Calculations on TiNbN2 (No. 141) with DFT-PBE (remark: doubtful: it includes the strain energy of another functional's geometry) yield a formation enthalpy of -1.3 eV atom⁻¹.

With hybrid DFT (HSE06), we obtain for a free-standing 2D crystal of MoTe2 (+1% in-plane biaxial strain) a calculated VBM–CBM gap of 1.5 eV.

With DFT (r2SCAN), we obtain for Pb4GeSn3 (P2) (-1% uniaxial strain along [001]) a volume of 37 Å3/atom.

Calculations on Cu3Au-type PaIr3 with DFT (r2SCAN) yield a lowest ω_opt(Γ) (< 0 if imaginary) of 127.3 cm⁻¹.

Calculations on LiCuBr2 (P4/mmm) with SevenNet-l3i5 (machine-learned potential) yield a bulk modulus K of 36 GPa.

Calculations on K2TaSbO6 (No. 225) (under 9 GPa pressure) with DFT (r2SCAN) yield a volume of 12 Å3/atom.

With rigid-ion Morse (force field), we obtain for ZrGeO4 (No. 14) a G_VRH of 135.3 GPa, a VRH-averaged elastic modulus E of 346.8 GPa, a VRH Poisson's ratio of 0.281, a polycrystalline longitudinal elastic wave velocity vl of 8.815 km s⁻¹, an isotropic aggregate VS of 4.861 km s⁻¹ and a Debye temperature from elastic wave velocities of 724.9 K.

With rev-vdW-DF2, we obtain for B2 ScAg (Pm-3m) a DOS near EF (about ±0.2 eV) of 0.842 states/eV per atom, an avg. Fermi velocity vF of 4.358 10⁵ m/s, a G_VRH of 30.12 GPa, a VRH-averaged elastic modulus E of 80.88 GPa, a C11 of 107.2 GPa and a C12 of 74.86 GPa.

Calculations on Sb (No. 123) with DFT-PBE yield a volume of 30 Å3/atom. As measured, Sb (R-3m) has a volume of 30.20 Å³/atom (diffraction).

Calculations on monoclinic HfO2 (No. 14) (biaxially strained by -2% in the (001) plane) with DFT-PBE yield a volume of 11 Å3/atom. Experiment gives unstrained HfO2 (P21/c) a volume of 11.53 Å³/atom (diffraction).

With GFN1-xTB (tight binding), we obtain for ordered InP0.5As0.5 (No. 115) (biaxially strained by +1.5% in the (001) plane) a volume of 28 Å3/atom.

With DFT (r2SCAN), we obtain for HfTi3Si2Ge2 (No. 6) (-1.2% axial strain in the [100] direction) a volume of 16 Å3/atom.

With EAM (force field), we obtain for AlW3 (No. 166) a volume of 18 Å3/atom.

Calculations on Mg3SeTe2 (No. 44) with PET-MAD-S 1.6 (machine-learned potential) (remark: without LO-TO splitting) yield a highest phonon wavenumber at q = 0 (without LO–TO splitting) of 287 cm⁻¹.

With RPBE+SOC, we obtain for GeSb (No. 225) (remark: doubtful) a density of states at the Fermi level of 0.542 states/eV per atom.

With DFT-PBE, we obtain for NiCu3 (No. 139) a DOS near EF (about ±0.2 eV) of 0.470 states/eV per atom and an avg. Fermi velocity vF of 5.399 10⁵ m/s.

Calculations on Sn2Ge3SiN8 (No. 6) (biaxially strained by +1% in the (001) plane) with DFT-PBE (remark: doubtful) yield a direction-averaged hole mass mh (harmonic mean) of 1.797 m₀.

With PET-OMat-S (machine-learned potential), we obtain for Fe2CoNiB2 (No. 28) a lowest ω_opt(Γ) (< 0 if imaginary) of 54.74 cm⁻¹.

Calculations on CsCl-type TiFe with PW91 yield an avg. Fermi velocity vF of 4.079 10⁵ m/s, a Drude plasma energy ħω_p averaged over directions of 3.697 eV and a direction-averaged ρλ of 19.77 10⁻¹⁶ Ω m².

Calculations on ordered GeS0.25Se0.75 (No. 6) with HSE06@PBE yield a calculated smallest direct gap of 1.587 eV.

With SevenNet-0 (machine-learned potential), we obtain for AuAlAsI (No. 160) a volume of 28 Å3/atom.

Calculations on ZrSSe (No. 74) with DFT-PBE yield a volume of 25 Å3/atom.

With CHGNet 0.3.0 (machine-learned potential), we obtain for L12 TiPt3 (No. 221) a lowest ω_opt(Γ) (< 0 if imaginary) of 56.00 cm⁻¹.

With DFT-PBEsol, we obtain for Pb3CdTe4 (No. 139) a volume of 32 Å3/atom.